First-principles data

Measurements on Ni3TeO6 (R3) find a = 5.106, c = 13.762 Å (295 K, X-ray powder diffraction). We ran PBE+U on trinickel tellurate (Ni<sub>3</sub>TeO<sub>6</sub>) [R3] and found that its cell parameter a is 5.166 Å and its unit-cell edge length c is 13.94 Å.
When NbWRu2O8 [P2/m] (-0.8% biaxial strain in the (100) plane) is calculated with PBE, the cell parameter a is 4.880 Å, the cell parameter along the b axis is 2.891 Å, the unit-cell edge length c is 9.561 Å, the ρ<sub>calc</sub> is 7.472 g/cm^3, the average nearest-neighbor distance ⟨d<sub>NN</sub>⟩ is 1.990 Å and the shortest Nb nearest-neighbour distance is 2.002 Å.
When TiNbC [P3m1] (-1.5% biaxial strain parallel to (0001)) is calculated with PBE, the cell parameter a is 3.041 Å, the unit-cell edge length c is 4.978 Å, the ρ<sub>calc</sub> is 6.365 g/cm^3, the average nearest-neighbor distance ⟨d<sub>NN</sub>⟩ is 2.138 Å, the shortest C nearest-neighbour distance is 2.119 Å and the first-shell C bond distance (max.) is 2.177 Å.
We ran PBEsol on MgHgZnTe<sub>3</sub> [Imm2] and found that its cell parameter a is 4.466 Å, its cell parameter along the b axis is 4.484 Å, its unit-cell edge length c is 19.10 Å, its ρ<sub>calc</sub> is 5.843 g/cm^3 and its average nearest-neighbor distance ⟨d<sub>NN</sub>⟩ is 2.719 Å.
When γ-titanium monohydride [P4<sub>2</sub>/mmc] (at a pressure of 2.5 GPa) is calculated with LDA, the cell parameter a is 2.860 Å, the unit-cell edge length c is 4.527 Å, the ρ<sub>calc</sub> is 4.383 g/cm^3, the average nearest-neighbor distance ⟨d<sub>NN</sub>⟩ is 1.824 Å, the shortest Ti nearest-neighbour distance is 1.824 Å and the first-shell Ti bond distance (max.) is 1.824 Å.
Experiment gives CuInTe2 (chalcopyrite, I-42d) a density of 6.02 g/cm³. We ran PBEsol on CuInTe2 [R3m] and found that its cell parameter a is 4.347 Å, its unit-cell edge length c is 21.51 Å, its ρ<sub>calc</sub> is 6.138 g/cm^3, its average nearest-neighbor distance ⟨d<sub>NN</sub>⟩ is 2.615 Å, its shortest Te nearest-neighbour distance is 2.551 Å and its first-shell Te bond distance (max.) is 2.851 Å.
We ran PBE on Al<sub>3</sub>P<sub>2</sub>As [P3m1] (-0.5% uniaxial strain parallel to [0001]) and found that its cell parameter a is 3.941 Å, its unit-cell edge length c is 19.32 Å, its ρ<sub>calc</sub> is 2.784 g/cm^3, its average nearest-neighbor distance ⟨d<sub>NN</sub>⟩ is 2.402 Å, its shortest P nearest-neighbour distance is 2.387 Å and its first-shell P bond distance (max.) is 2.402 Å.
When In<sub>2</sub>GaAl<sub>2</sub>Sb<sub>5</sub> [R3m] is calculated with PBE, the cell parameter a is 4.517 Å, the unit-cell edge length c is 55.41 Å, the ρ<sub>calc</sub> is 4.896 g/cm^3, the average nearest-neighbor distance ⟨d<sub>NN</sub>⟩ is 2.728 Å, the shortest Ga nearest-neighbour distance is 2.691 Å and the first-shell Ga bond distance (max.) is 2.741 Å.
We ran PBE on K<sub>5</sub>Sr<sub>2</sub>Sb<sub>3</sub> [I4/mmm] and found that its cell parameter a is 5.739 Å, its unit-cell edge length c is 25.79 Å, its ρ<sub>calc</sub> is 2.878 g/cm^3 and its average nearest-neighbor distance ⟨d<sub>NN</sub>⟩ is 3.562 Å.
When Nb<sub>2</sub>Mo<sub>5</sub> [Fmmm] (+2% uniaxial strain parallel to [100]) is calculated with PBEsol, the cell parameter a is 3.226 Å, the cell parameter along the b axis is 4.479 Å, the unit-cell edge length c is 31.06 Å, the ρ<sub>calc</sub> is 9.849 g/cm^3, the average nearest-neighbor distance ⟨d<sub>NN</sub>⟩ is 2.712 Å and the shortest Mo nearest-neighbour distance is 2.687 Å.
In the lab, unstrained AgFeO2 (delafossite, R-3m) shows a density of 6.39 g/cm³ (single crystal, Berman balance in toluene). We ran PBE on silver iron oxide (AgFeO<sub>2</sub>) [Cmcm] (+1% uniaxial strain parallel to [100]) and found that its cell parameter a is 3.049 Å, its cell parameter along the b axis is 5.366 Å, its unit-cell edge length c is 12.45 Å, its ρ<sub>calc</sub> is 6.380 g/cm^3, its average nearest-neighbor distance ⟨d<sub>NN</sub>⟩ is 2.049 Å and its shortest O nearest-neighbour distance is 2.032 Å.
We ran PBE on TiIrO<sub>4</sub> [I-4m2] and found that its cell parameter a is 3.862 Å, its unit-cell edge length c is 9.849 Å, its ρ<sub>calc</sub> is 6.875 g/cm^3, its average nearest-neighbor distance ⟨d<sub>NN</sub>⟩ is 1.978 Å, its shortest Ir nearest-neighbour distance is 1.981 Å and its first-shell Ir bond distance (max.) is 2.049 Å.
When W5Mo2 [Fmmm] (+3% biaxial strain in the (001) plane) is calculated with PBE, the cell parameter a is 3.274 Å, the cell parameter along the b axis is 4.628 Å, the unit-cell edge length c is 30.72 Å, the ρ<sub>calc</sub> is 15.86 g/cm^3, the average nearest-neighbor distance ⟨d<sub>NN</sub>⟩ is 2.735 Å and the shortest Mo nearest-neighbour distance is 2.731 Å.
We ran PBEsol on MnFePtNi [P4mm] (remark: doubtful) and found that its cell parameter a is 3.084 Å, its unit-cell edge length c is 5.359 Å, its ρ<sub>calc</sub> is 11.88 g/cm^3 and its average nearest-neighbor distance ⟨d<sub>NN</sub>⟩ is 2.537 Å.
When HfZrNb<sub>2</sub>O<sub>8</sub> [Pmm2] (+0.75% biaxial strain parallel to (001)) is calculated with PBE, the cell parameter a is 3.605 Å, the cell parameter along the b axis is 3.615 Å, the unit-cell edge length c is 10.32 Å, the ρ<sub>calc</sub> is 7.204 g/cm^3, the average nearest-neighbor distance ⟨d<sub>NN</sub>⟩ is 2.059 Å and the shortest Nb nearest-neighbour distance is 2.044 Å.
When YV4Al8 [I4/mmm] is calculated with PBE, the cell parameter a is 9.095 Å and the unit-cell edge length c is 5.230 Å.
When CuIn<sub>2</sub>SnO<sub>6</sub> [P-6m2] is calculated with r²SCAN, the cell parameter a is 3.541 Å, the unit-cell edge length c is 11.56 Å, the ρ<sub>calc</sub> is 6.719 g/cm^3, the average nearest-neighbor distance ⟨d<sub>NN</sub>⟩ is 2.012 Å, the shortest Cu nearest-neighbour distance is 1.924 Å and the first-shell Cu bond distance (max.) is 2.044 Å.
When Cd6S3Se2Te [Cm] (-1% uniaxial strain along [100]) is calculated with LDA, the cell parameter a is 15.45 Å, the cell parameter along the b axis is 4.230 Å, the unit-cell edge length c is 10.09 Å, the ρ<sub>calc</sub> is 5.524 g/cm^3, the average nearest-neighbor distance ⟨d<sub>NN</sub>⟩ is 2.539 Å and the shortest Cd nearest-neighbour distance is 2.487 Å.
When TiNbAlC [P-3m1] (+1.5% biaxial strain parallel to (0001)) is calculated with PBEsol, the cell parameter a is 3.109 Å, the unit-cell edge length c is 13.65 Å, the ρ<sub>calc</sub> is 5.225 g/cm^3, the average nearest-neighbor distance ⟨d<sub>NN</sub>⟩ is 2.324 Å, the shortest Ti nearest-neighbour distance is 2.118 Å and the first-shell Ti bond distance (max.) is 2.118 Å.
We ran PBE on FeCu<sub>3</sub>Co<sub>4</sub>Mn<sub>4</sub>Ni<sub>4</sub> [I4mm] (at a pressure of 5 GPa) and found that its cell parameter a is 5.718 Å, its unit-cell edge length c is 11.01 Å, its ρ<sub>calc</sub> is 8.642 g/cm^3, its average nearest-neighbor distance ⟨d<sub>NN</sub>⟩ is 2.426 Å, its shortest Co nearest-neighbour distance is 2.401 Å and its first-shell Co bond distance (max.) is 2.904 Å.
We ran rev-vdW-DF2 on Sn4C3Ge [P3m1] (-2.4% biaxial strain in the (11-20) plane) and found that its cell parameter a is 3.663 Å, its unit-cell edge length c is 12.46 Å, its ρ<sub>calc</sub> is 6.541 g/cm^3, its average nearest-neighbor distance ⟨d<sub>NN</sub>⟩ is 2.232 Å, its shortest C nearest-neighbour distance is 2.177 Å and its first-shell C bond distance (max.) is 2.248 Å.
We ran PBE+U on EuHo<sub>2</sub>SSe<sub>3</sub> [Pnma] and found that its cell parameter a is 12.17 Å, its cell parameter along the b axis is 4.090 Å and its unit-cell edge length c is 14.90 Å.
When PdRuNi<sub>2</sub>Ge<sub>2</sub>Si<sub>2</sub> [Pm] is calculated with PBE, the cell parameter a is 6.223 Å, the cell parameter along the b axis is 3.169 Å, the unit-cell edge length c is 11.33 Å, the ρ<sub>calc</sub> is 7.822 g/cm^3, the average nearest-neighbor distance ⟨d<sub>NN</sub>⟩ is 2.379 Å and the angle β between the conventional lattice vectors a and c is 90.00 °.
When ScCu2InO4 [P2/m] (-1.5% uniaxial strain along [100]) is calculated with PBEsol, the cell parameter a is 5.579 Å, the cell parameter along the b axis is 3.270 Å, the unit-cell edge length c is 6.018 Å, the ρ<sub>calc</sub> is 5.563 g/cm^3, the average nearest-neighbor distance ⟨d<sub>NN</sub>⟩ is 1.901 Å and the shortest O nearest-neighbour distance is 1.817 Å.
When AlIn<sub>2</sub>GaN<sub>4</sub> [Cm] is calculated with PBE, the cell parameter a is 12.37 Å, the cell parameter along the b axis is 3.360 Å, the unit-cell edge length c is 5.868 Å, the ρ<sub>calc</sub> is 5.889 g/cm^3, the average nearest-neighbor distance ⟨d<sub>NN</sub>⟩ is 1.993 Å and the angle β between the conventional lattice vectors a and c is 117.9 °.
We ran PBE+D3(BJ) on SiZr<sub>2</sub>GeO<sub>8</sub> [Pmm2] and found that its cell parameter a is 3.197 Å, its cell parameter along the b axis is 3.590 Å, its unit-cell edge length c is 11.11 Å, its ρ<sub>calc</sub> is 5.356 g/cm^3, its average nearest-neighbor distance ⟨d<sub>NN</sub>⟩ is 1.913 Å and its shortest Zr nearest-neighbour distance is 1.955 Å.
We ran PBE on Pb2ZrTiO6 [Pmm2] and found that its cell parameter a is 4.034 Å, its cell parameter along the b axis is 7.987 Å, its unit-cell edge length c is 4.451 Å, its ρ<sub>calc</sub> is 7.520 g/cm^3, its average nearest-neighbor distance ⟨d<sub>NN</sub>⟩ is 2.044 Å and its smallest separation between any lead atom and another atom is 2.488 Å.
We ran PBEsol on Zr<sub>2</sub>IrAuSn<sub>2</sub> [R3m] and found that its cell parameter a is 4.509 Å, its unit-cell edge length c is 22.02 Å, its ρ<sub>calc</sub> is 10.39 g/cm^3 and its average nearest-neighbor distance ⟨d<sub>NN</sub>⟩ is 2.704 Å.
When SbNbAs2I2 [#44] is calculated with PBEsol, the cell parameter a is 7.639 Å, the cell parameter along the b axis is 8.498 Å, the unit-cell edge length c is 11.10 Å, the ρ<sub>calc</sub> is 5.698 g/cm^3 and the average nearest-neighbor distance ⟨d<sub>NN</sub>⟩ is 2.683 Å.
When Pt<sub>3</sub>TeSe<sub>5</sub> [P31m] (-1.5% uniaxial strain parallel to [11-20]) is calculated with rev-vdW-DF2, the cell parameter a is 6.643 Å, the unit-cell edge length c is 5.081 Å, the ρ<sub>calc</sub> is 9.570 g/cm^3, the average nearest-neighbor distance ⟨d<sub>NN</sub>⟩ is 2.552 Å, the shortest Se nearest-neighbour distance is 2.533 Å and the first-shell Se bond distance (max.) is 2.564 Å.
When a two-dimensional (2D) nanosheet of gallium monoselenide (GaSe) is calculated with PBEsol, the cell parameter a is 3.753 Å, the average nearest-neighbor distance ⟨d<sub>NN</sub>⟩ is 2.455 Å and the thickness between the outermost atoms is 4.810 Å.
We ran PBE on HfZrTiN3 [P3m1] and found that its cell parameter a is 3.168 Å, its unit-cell edge length c is 7.711 Å, its ρ<sub>calc</sub> is 8.907 g/cm^3, its average nearest-neighbor distance ⟨d<sub>NN</sub>⟩ is 2.212 Å, its shortest Zr nearest-neighbour distance is 2.266 Å and its first-shell Zr bond distance (max.) is 2.309 Å.